Calculated properties

At the PBE+D3(BJ) level, HfGe$_{2}$SiO$_{8}$ in Pmm2 (remark: doubtful) shows a directionally averaged hole effective mass (harmonic mean) of 2.931 m_e.
At the PET-OMAD-S (machine-learned potential) level, ZrNbCN in P4/mmm (P4/mmm order with 67% unlike pairs) shows a total energy with respect to the P4mm configuration with 17% unlike-atom pairs of 35.29 meV per atom.
At the r²SCAN level, BaLaTi$_{2}$O$_{6}$ in Fm$\bar{3}$m (+2.25% shear strain between [001] and [110]) shows a N(E) within ~0.2 eV of E$_{F}$ of 0.270 states/eV per atom, a strain energy per atom of 2.052 meV per atom and a shearing stress of 2.347 GPa.
According to GGA-PBEsol, ordered Hf$_{0.25}$Ti$_{0.75}$Si$_{2}$ in Amm2 (-1% biaxial strain in the (100) plane) has a N(E) within ~0.4 eV of E$_{F}$ of 0.271 states/eV per atom, a strain energy per atom of 2.872 meV per atom and an avg. in-plane stress (+ = tension) of -2.750 GPa.
At the HSE06@PBE level, SnSi2Ge3 in C222 (-2% biaxial strain in the (001) plane) shows a calculated direct band gap of 0.697 eV.
According to PBE+U, CuVOF$_{4}$ in P2$_{1}$/c has a volume per atom of 12.5 Å^3/atom.
At the PBE+U level, NiNbO3 in P1 shows a ΔH$_{f}$ of -2.12 eV/atom.
At the rev-vdW-DF2 level, ordered Ta$_{0.5}$Nb$_{0.5}$Te$_{2}$ in P$\bar{6}$m2 (+2% biaxial strain in the (0001) plane) shows a relative change in the (0001) interplanar spacing of -0.927 %.
According to PET-OMAD-S (machine-learned potential), Hg$_{6}$TeS$_{2}$Se$_{3}$ in C2 has a lowest optical-branch frequency at the BZ center (negative for an imaginary mode) of 15.05 cm^-1.
According to WC, ThGeSe in I4/mmm (+1.2% uniaxial strain along [100]) (remark: doubtful) has a N(E) within ~0.2 eV of E$_{F}$ of 0.185 states/eV per atom.
At the MACE-MPA-0 (machine-learned potential) level, AgNO3 in R-3c (on the lattice of NaNO3) shows a Voigt–Reuss–Hill shear modulus of 6.30 GPa, a Hill-averaged Young's modulus of 17.76 GPa, a single-crystal elastic constant C11 of 62.21 GPa, a single-crystal elastic constant C12 of 47.56 GPa, a single-crystal elastic constant C13 of 35.51 GPa and a single-crystal elastic constant C33 of 27.33 GPa.
In experiments on CsAu (Pm-3m) at ambient pressure, the optical gap is 2.6 eV (optical absorption). At the B3LYP level, CsCl-type CsAu in Pm$\bar{3}$m (at 2 GPa) shows a calculated band-gap energy of 1.65 eV.
At the GGA-PBE level, Mg$_{3}$S$_{2}$Te in P3m1 shows a single-crystal elastic constant C13 of 28.85 GPa, a single-crystal elastic constant C33 of 81.18 GPa, a single-crystal elastic constant C44 of 13.21 GPa, a VRH Poisson's ratio of 0.337, a longitudinal wave velocity of the polycrystalline aggregate of 4.941 km/s and a S-wave velocity of the polycrystalline material of 2.448 km/s.
At the GGA-PBEsol level, Cd4Hg2SeSTe4 in #5 shows a volume per atom of 31.8 Å^3/atom.
According to GGA-PBE, Fe2CoPd2Ni in Amm2 (+3% uniaxial strain along [010]) has a total magnetic moment per atom of 1.49 μB/atom.
At the HSE level, a nanosheet of ordered Sn$_{0.75}$Ge$_{0.25}$S$_{2}$ shows an ionization potential (IP) of 7.19 eV.
According to PBE+D3(BJ), Li$_{4}$SrSe$_{2}$Br$_{2}$ in P4/mmm has a volume per atom of 24.6 Å^3/atom.
According to PET-OMAD-S (machine-learned potential), TiMoSeS in P3m1 (+1.5% uniaxial strain along [11-20]) has a volume per atom of 15.1 Å^3/atom.
In experiments on unstrained Pd3Fe (Cu3Au type, Pm-3m), the saturation moment per atom is 1.09 μB (0 K, ordered state). According to GGA-PBE, L12 Pd$_{3}$Fe (+2.4% biaxial strain in the (001) plane) has a total magnetic moment per atom of 1.07 μB/atom.
According to BLYP, Pb2SnHgTe4 in Imm2, orthorhombic (remark: doubtful: it includes the strain energy of another functional's geometry) has a ΔH$_{f}$ of -0.14 eV/atom.
According to optB88-vdW, ordered GaSb$_{0.75}$P$_{0.25}$ in P$\bar{4}$3m has a N(E) within ~0.2 eV of E$_{F}$ of 0.019 states/eV per atom.
At the HSE level, YScAl$_{2}$N$_{4}$ in Pmm2 (-4.5% uniaxial strain along [100]) shows a calculated band-gap energy of 1.65 eV.
According to GGA-PBEsol, ordered Hf$_{0.75}$Ti$_{0.25}$O$_{2}$ in I$\bar{4}$2m has a volume per atom of 10.7 Å^3/atom.
At the PET-OMat-S (machine-learned potential) level, HfSiO$_{4}$ in Cmmm (+1.5% uniaxial strain along [001]) shows a strain energy per atom of 2.508 meV per atom and a uniaxial stress σ (positive in tension) of 5.070 GPa.
At the GGA-PBEsol level, rock-salt ZrC in Fm-3m shows a N(E) within ~0.2 eV of E$_{F}$ of 0.154 states/eV per atom, an average band velocity magnitude at E$_{F}$ of 5.583 10⁵ m/s, an orientationally averaged unscreened plasma frequency of 3.207 eV and a direction-averaged ρλ of 30.60 10⁻¹⁶ Ω m².
According to GGA-PBEsol, ordered Sn$_{0.5}$Ge$_{0.5}$O$_{2}$ in P321 (on the lattice of SnSiO4) has a conduction-band effective mass of 0.41 m_e.
According to PET-OMat-S (machine-learned potential), Ni$_{5}$Zn$_{4}$Si in P4/mmm has a ΔH$_{f}$ of -0.31 eV/atom.
According to GGA-PBEsol, CuSnO$_{3}$ in R$\bar{3}$ has a volumetric mass density of 6.788 g/cc, a mean NN distance of 2.042 Å, an a-axis length of 5.300 Å, a c lattice constant of 13.89 Å and an avg. NN distance at the Cu site (6 neighbors) of 2.109 Å.
According to r²SCAN, MoVS$_{2}$Se$_{2}$ in P$\bar{6}$m2 (+1.5% biaxial strain in the (0001) plane) has a N(E) within ~0.2 eV of E$_{F}$ of 0.232 states/eV per atom, a spin polarization near the Fermi level of -8.97 % and a largest on-site spin moment of 1.104 μ_B.
At the GFN1-xTB (tight binding) level, ScB5N6 in P3m1 shows a volume per atom of 10.0 Å^3/atom.
According to r²SCAN, IrPb in P6/mmm has a N(E) within ~0.2 eV of E$_{F}$ of 0.334 states/eV per atom.
According to PBE+D3, ordered ZnS$_{0.5}$Se$_{0.5}$ in P$\bar{4}$m2 (remark: doubtful: it includes the strain energy of another functional's geometry) has a ΔH$_{f}$ of -0.78 eV/atom.